Simulation summary

crystal & space group & case & theory & computed band gap [eV] & measured \\
\hline
CdCl2 & #166 & sheet, 1-layer slab & DFT (PBE) & 3.9 & bulk CdCl2 (R-3m): band gap = 6.4 eV (single crystal, near-normal-incidence reflectance) \\
orthorhombic CsPbBr3 & #62 & (010) face, 4.5-Å-thick slab & hybrid DFT (HSE06) & 4.7 & - \\
hawleyite (CdS) & - & - & PBE+D3(BJ) & 1.1 & band gap = 2.5 eV (cubic, direct) \\
Al & Fm-3m & (001) surface, 6.0 Å film & DFT (LDA) & 0.0 & bulk Al (Fm-3m): band gap = 0 eV (a metal, no gap) \\
Hf4Zr3ScSi4Ge4 & #8 & - & DFT (LDA) & 0.0 & - \\
ordered In1.5Ga0.5O3 & #146 & - & HSE06@PBE & 2.9 & - \\
ordered Cd0.5Hg0.5Te & #156 & (11-20) face, 9.2-Å-thick slab & B3LYP+D4 & 2.2 & - \\
AlNbO4 & #36 & - & DFT (PBEsol) & 3.1 & - \\
HfZrH4 & C2/m & (010) surface, 7.0 Å film & DFT (PBE) & 0.0 & - \\
ordered W0.5Mo0.5STe & #8 & - & HSE06@PBE & 1.0 & - \\
PdPtPb8 & #21 & - & DFT (PBEsol) & 0.0 & - \\
SiSe2 & #43 & - & DFT (LDA) & 2.1 & SiSe2 (phase not stated): band gap = 2.4 eV \\